DFT results

- PbGe4SiN8 [I-4], uniaxial strain ε = +0.8% along [001]: PBEsol energy relative to the unstrained cell 0.251 meV/atom, uniaxial stress, positive in tension 1.010 GPa
- triclinic tetrathiafulvalene (C6H4S4), external pressure of 2 GPa: r²SCAN+D3(BJ) (remark: without LO-TO splitting) highest zone-center phonon 3248 cm⁻¹
- Cs2SnBrCl3I2 [Cm]: HSE06 energy relative to the Fmm2 order 1.694 meV/atom
- Cu2CdO4 (copper cadmium oxide) [I41/a], biaxial ε∥ = +1.5%, (001) plane: PBEsol energy relative to the unstrained cell 2.344 meV/atom, mean in-plane stress, positive in tension 2.898 GPa
- Sc-Ir-Co-Sn compound ScIrCoSn [F-43m]: PET-OMat-S (machine-learned potential) (remark: without LO-TO splitting) highest zone-center phonon 247 cm⁻¹
- Mg5ZnS2Te4 [Cm]: PET-OMat-S (machine-learned potential) bulk modulus 41 GPa
- Pb4H6Cl10Si4 [P-1]: r²SCAN+rVV10 volume 25.2 Å³ per atom
- Rh-Ni-Cu-Al compound Rh2NiCuAl4 [Amm2], external pressure of 20 GPa: r²SCAN longest distance from Cu to its first shell of neighbours 3.094 Å, change in volume -8.602 %
- Ti-Co-Zn compound Ti8CoZn3 [P4/mmm], under +4.5% shear between [110] and [001]: AM05 magnetic moment 0.00 μB per atom
- C6H8Cl2N2Pd [P2/c]: r²SCAN+rVV10 lattice constant a 6.910 Å, lattice constant b 10.36 Å, lattice constant c 6.579 Å, density 2.242 g/cm³, mean distance to the nearest neighbour 1.277 Å, β of the conventional cell 116.1 °; vs experiment: a = 7.073, b = 10.408, c = 6.702 Å (single crystal, 296 K, single-crystal X-ray diffraction, on the paper's own axes)
- GaBN2 [Aem2], external pressure of 2 GPa: r²SCAN+rVV10 longest distance from B to its first shell of neighbours 1.467 Å, change in volume -4.000 %
- MgScS2 (magnesium scandium sulfide) [R-3m]: PET-OMAD-S (machine-learned potential) shear modulus (Hill average) 49.82 GPa, Young's modulus (Hill average) 125.6 GPa, elastic constant C11 147.1 GPa, elastic constant C12 52.32 GPa, elastic constant C13 61.14 GPa, elastic constant C33 145.1 GPa
- TiCoNi2Ge2 (titanium cobalt nickel germanide) [P4mm]: r²SCAN (remark: doubtful) elastic constant C11 146.0 GPa, elastic constant C12 183.6 GPa, elastic constant C13 113.4 GPa, elastic constant C33 285.5 GPa, elastic constant C44 34.63 GPa
- C10H2I2O2S2 [P21/c], external pressure of 3 GPa: CHGNet 0.3.0+D3(BJ) (machine-learned potential) volume 12.8 Å³ per atom; vs experiment: C10H2I2O2S2 (P21/c) at ambient pressure: volume = 16.37 Å³/atom (93 K, diffraction)
- In2GaTeSe2 [Cm], -1% uniaxial strain along [100]: rev-vdW-DF2 volume 30.1 Å³ per atom
- Ni-Pt-Bi compound NiPtBi3 [P21/m], uniaxial strain ε = -1.5% along [001]: PBEsol computed band gap 0.00 eV
- Ba2In2O5 (barium indium oxide) [C2/m]: HSE06 computed band gap 3.16 eV; vs experiment: Ba2In2O5 (Ima2): optical gap = 2.94 eV (at an unstated temperature, by diffuse reflectance spectroscopy, on a polycrystal)
- Sr6Ca6SnSi5 (strontium calcium tin silicide) [P-6]: PBE0 computed band gap 1.03 eV
- Mg2CdZnS4 (magnesium cadmium zinc sulfide) [P3m1], biaxial ε∥ = +2.4%, (0001) plane: DSH computed band gap 3.71 eV
- LaYAg3Zn [Cm], +2% biaxial strain in the (100) plane: SevenNet-l3i5 (machine-learned potential) energy relative to the unstrained cell 3.317 meV/atom, mean in-plane stress, positive in tension 1.122 GPa
- Ni-Al compound Ni3Al5 [C2/m]: WC density of states within about 0.2 eV of the Fermi level 0.326 states/eV per atom
- BaSnO3 [P21/m]: HSE06+BSE binding energy of the lowest direct exciton 0.856 eV, energy of the lowest bright exciton 3.448 eV, refractive index at 589 nm with excitons 1.935; vs experiment: BaSnO3 (cubic perovskite, Pm-3m): refractive index = 1.94 (single crystal, at 1000 nm)
- cubic KZnF3: GW (G0W0@PBE) computed smallest direct gap 9.079 eV
- Ti-Cu compound Ti2Cu3 [I4/mmm], biaxial ε∥ = -1%, (001) plane: optB88-vdW magnetic moment 0.18 μB per atom
- Cu-Ni-Au-In compound CuNi2AuIn2 [Cmmm]: PBEsol reflectance at 589 nm 58.84 %, refractive index at 589 nm 2.179, extinction coefficient at 589 nm 3.327, refractive index at 193 nm 1.038, extinction coefficient at 193 nm 1.825
- Na2TlSbO4 [I-42m]: PBEsol (remark: without LO-TO splitting) highest zone-center phonon 699 cm⁻¹
- Ti-Co-Pt-Al compound TiCoPtAl [F-43m], uniaxial strain ε = +2.4% along [001]: PBEsol volume 13.6 Å³ per atom
- Ti-Ga compound TiGa7 [Fm-3m], biaxial ε∥ = +1%, (001) plane: PBEsol+SOC density of states within about 0.2 eV of the Fermi level 0.536 states/eV per atom, energy relative to the unstrained cell 1.211 meV/atom, mean in-plane stress, positive in tension 1.100 GPa
- BaSrCuAsO [Cm]: PBEsol electron effective mass 0.88 electron masses
- CdAl2C (cadmium aluminum carbide) [P63/mmc]: MACE-MPA-0 (machine-learned potential) volume 14.7 Å³ per atom
- RbKNaAs (rubidium potassium sodium arsenide) [P63mc]: PBEsol (remark: without LO-TO splitting) highest zone-center phonon 160 cm⁻¹
- L12 CoPt3: MACE-MPA-0 (machine-learned potential) volume 14.7 Å³ per atom; vs experiment: volume = 14.06 Å³/atom (diffraction)